{"compound": "AsTa", "space_group": "I4_1md, no. 109", "system": "P = 8 GPa", "method": "DFT (PBEsol)", "volume [Å³/atom]": 16.4}
{"compound": "InGa3Al4As8", "space_group": "R3m", "method": "MACE-MPA-0 (machine-learned potential)", "volume [Å³/atom]": 24.2}
{"compound": "InLi2Pt", "space_group": "F-43m, no. 216", "method": "BEEF-vdW", "volume [Å³/atom]": 16.5}
{"compound": "Hg2S3Se3Zn4", "space_group": "P3m1, no. 156", "system": "+2% axial strain in the [0001] direction", "method": "PET-OMAD-S (machine-learned potential)", "volume [Å³/atom]": 22.9}
{"compound": "BaPbHf2O6", "space_group": "Imm2", "method": "SevenNet-0+D3(BJ) (machine-learned potential)", "volume [Å³/atom]": 14.5}
{"compound": "CoTi2", "space_group": "I4/mcm, no. 140", "lab value": "CoTi2 (Fd-3m): volume 12.70 Å³/atom (diffraction)", "method": "vdW-DF3-opt2", "volume [Å³/atom]": 14.5}
{"compound": "OsAsSe", "space_group": "P21/c", "method": "r2SCAN+rVV10+SOC", "volume [Å³/atom]": 17.7}
{"compound": "4H-SZn", "system": "-1% axial strain in the [0001] direction", "lab value": "unstrained SZn (4-layer polytype, P63mc): volume 19.81 Å³/atom (diffraction)", "method": "vdW-DF", "volume [Å³/atom]": 20.9}
{"compound": "Cu2ZnHfS4", "space_group": "I-42m", "system": "-0.8% biaxial strain in the (001) plane", "method": "DFT (PBEsol)", "volume [Å³/atom]": 19.1}
{"compound": "B2Co3Y", "space_group": "P6/mmm, no. 191", "lab value": "volume 11.11 Å³/atom (diffraction)", "method": "DFT (LDA)", "volume [Å³/atom]": 10.3}
{"compound": "CdS3TeZn3", "space_group": "P3m1, no. 156", "method": "DFT (r2SCAN)", "volume [Å³/atom]": 23.0}
{"compound": "PTa", "space_group": "I4_1md, no. 109", "system": "under biaxial strain of +1.6% in the (001) plane", "method": "hybrid DFT (HSE06)", "volume [Å³/atom]": 15.9}
{"compound": "BaMg3O4", "space_group": "Pm-3m, no. 221", "method": "DFT (PBEsol)", "volume [Å³/atom]": 13.4}
{"compound": "AgCuInSc", "space_group": "F-43m, no. 216", "method": "SevenNet-l3i5 (machine-learned potential)", "volume [Å³/atom]": 18.1}
{"compound": "bridgmanite (MgSiO3)", "space_group": "Pnma", "lab value": "volume 8.14 Å³/atom (298 K, diffraction)", "method": "hybrid DFT (HSE06)", "volume [Å³/atom]": 8.1}
{"compound": "S2Te", "space_group": "P-3m1, no. 164", "system": "under biaxial strain of -1.5% in the (0001) plane", "method": "PET-OMat-S+D3(BJ) (machine-learned potential)", "volume [Å³/atom]": 23.3}
{"compound": "NP3Pt2", "space_group": "P2_1, no. 4", "method": "MACE-MPA-0 (machine-learned potential)", "volume [Å³/atom]": 14.5}
{"compound": "Hf2N6Ti3Zr", "space_group": "C2/m, no. 12", "method": "DFT (r2SCAN)", "volume [Å³/atom]": 10.7}
{"compound": "chalcopyrite CdSnAs2", "space_group": "I-42d", "system": "+3% uniaxial strain along [110]", "method": "r2SCAN+D3(BJ)", "volume [Å³/atom]": 28.2}
{"compound": "As2NiPdZn2", "space_group": "P-4m2, no. 115", "method": "DFT (r2SCAN)", "volume [Å³/atom]": 16.1}
{"compound": "Al3As4In", "space_group": "P-43m, no. 215", "method": "BLYP", "volume [Å³/atom]": 26.0}
{"compound": "AlAs2B", "space_group": "R3m, no. 160", "system": "P = 15 GPa", "method": "DFT (r2SCAN)", "volume [Å³/atom]": 16.1}
{"compound": "C2NTi3", "space_group": "I4/mmm, no. 139", "method": "DFT (PBEsol)", "volume [Å³/atom]": 9.7}
{"compound": "Ag4BiSn", "space_group": "F-43m, no. 216", "method": "rev-vdW-DF2", "volume [Å³/atom]": 21.1}